First-principles data

PtPdNi2Si4 (space group Pm) / DFT (PBE) / energy of formation: -0.5 eV/atom
ordered Sn0.5Ge0.5 (space group P63mc) / r2SCAN meta-GGA / density of states at the Fermi level: 0.008 states/eV per atom
lead hafnate (PbHfO3) (space group P4mm) / HSEsol (remark: doubtful: it includes the strain energy of another functional's geometry) / energy relative to the Pm-3m structure: -33.87 meV/atom
RuPtGeSi (space group P4mm) / DFT (PBEsol) (remark: doubtful: it includes the strain energy of another functional's geometry) / energy of formation: -0.3 eV/atom
RbLiGe2 (space group Imm2) / DFT (PBE) / calculated smallest direct gap: 0.829 eV
SbVTe4 (space group P-6m2) / PBE+D3(BJ) / net moment: 0.1 μB/atom
ordered W0.5Mo0.5Al5 (space group P312) / SevenNet-l3i5 (machine-learned potential) / lowest optical phonon at the zone centre (negative if imaginary): 76.94 cm⁻¹
Cs2SnClI5 (space group I4mm), 2 GPa / DFT (PBE) / lattice constant a: 7.998 Å / lattice constant c: 11.19 Å / density: 4.895 g/cm³ / mean distance to the nearest neighbour: 3.033 Å / shortest distance from Cs to its first shell of neighbours: 3.971 Å / longest distance from Cs to its first shell of neighbours: 4.007 Å
MoSeTe (space group P-6m2) / PBE+D3(BJ) (remark: doubtful) / mean electron mass: 0.71 m_e
Ge2Sc2Te5 (space group P-3m1) / rev-vdW-DF2 / lowest optical phonon at the zone centre (negative if imaginary): -34.12 cm⁻¹
O3-type sodium chromium disulfide / r2SCAN meta-GGA / largest spin moment on one atom: 2.848 μB; vs experimental value: ordered moment 3 μB (O3-type layered, rhombohedral, for Cr, quoted experimental value)
Cu6ZnBi (space group Pmm2), (010) in-plane biaxial strain of -2% / DFT (PBE) / volume: 15 Å³/atom
Zn3Se2Te (space group P3m1) / PET-MAD-S 1.6 (machine-learned potential) (remark: without LO-TO splitting) / top optical phonon: 239 cm-1
ordered Ga0.5Al0.5Sb (space group P3m1) / DFT (PBEsol) / lattice constant a: 4.340 Å / lattice constant c: 21.23 Å / density: 4.896 g/cm³ / mean distance to the nearest neighbour: 2.652 Å / shortest distance from Ga to its first shell of neighbours: 2.642 Å / longest distance from Ga to its first shell of neighbours: 2.654 Å
RbAuC2N2 (space group R-3) / SevenNet-0 (machine-learned potential) / volume: 28 Å³/atom; vs experimental value: RbAuC2N2 (C2/c): volume 22.07 Å³/atom (diffraction)
double perovskite barium nickel tungstate / MACE-MPA-0 (machine-learned potential) / longitudinal speed of sound in a polycrystal: 5.386 km/s / transverse speed of sound in a polycrystal: 3.005 km/s / elastic Debye temperature: 415.3 K
GeSi4 (space group R-3m), -0.5% biaxial strain in the (0001) plane / PET-OMat-S (machine-learned potential) / volume: 21 Å³/atom
MgCd2S2Se (space group P3m1) / r2SCAN meta-GGA / calculated band gap: 2.0 eV
PNbO4 (space group Cmcm) / SevenNet-0 (machine-learned potential) (remark: without LO-TO splitting) / top optical phonon: 963 cm-1
wurtzite zinc sulfide (space group P63mc), (0001) in-plane biaxial strain of -1% / DFT (PBE) (remark: without LO-TO splitting) / top optical phonon: 325 cm-1; vs experimental value: unstrained ZnS (F-43m): highest zone-centre phonon 278 cm⁻¹ (at 16 K, by Raman scattering)
In3GaTe4 (space group I422), +2.25% biaxial strain in the (001) plane / DFT (PBEsol) / energy relative to the unstrained cell: 4.426 meV/atom / mean in-plane stress, positive in tension: 1.056 GPa
Li4TaBiV2O12 (space group R3), under biaxial strain of +2.4% in the (0001) plane, other dimensions fixed / optB88-vdW (remark: doubtful: it includes the strain energy of another functional's geometry) / energy relative to the unstrained cell: -0.315 meV/atom
Ge2SiN4 (space group Cc), (001) in-plane biaxial strain of +1.2% / HSE06@PBE / calculated smallest direct gap: 3.969 eV
barium titanate (BaTiO3) (space group Pm-3m), same cell size and shape as PbTiO3 / GW (G0W0@PBE) / calculated smallest direct gap: 3.284 eV; vs experimental value: unstrained BaTiO3 (Pm-3m): band gap 3.41 eV (thermal gap from high-temperature equilibrium conductivity (above 600 C), conductivity minimum vs PO2)
CsHgSbSe3 (space group Cmc21) / PET-OMat-S (machine-learned potential) / volume: 34 Å³/atom
WTeCrMoS12 (space group P4) / DFT (PBE) (remark: doubtful: it includes the strain energy of another functional's geometry) / energy of formation: -0.1 eV/atom
Y4MnFe3Si4 (space group P-4m2) / DFT (PBEsol) / density: 5.534 g/cm³ / mean distance to the nearest neighbour: 2.518 Å / lattice constant a: 3.960 Å / lattice constant c: 13.21 Å / mean distance from the Y site to its first shell of neighbours: 2.933 Å
HfSiGe2 (space group R3m) / DFT (PBE) / energy of formation: 0.3 eV/atom
Mn2NiO3 (space group P-3m1) / DFT (PBE) / largest spin moment on one atom: 3.950 μB
CoWP (space group Pnma), -0.5% uniaxial strain along [010] / r2SCAN meta-GGA / lattice constant a: 5.771 Å / lattice constant b: 3.710 Å / lattice constant c: 6.692 Å / density: 12.69 g/cm³ / mean distance to the nearest neighbour: 2.235 Å / shortest distance from Co to its first shell of neighbours: 2.171 Å
YAlN2 (space group P-3m1) / DFT (PBEsol) / energy of formation: -1.4 eV/atom
Zn3SSe2 (space group I-4m2), ε_[001] = -3%, uniaxial / DFT (PBE) / energy relative to the unstrained cell: 2.845 meV/atom / uniaxial stress, positive in tension: -1.381 GPa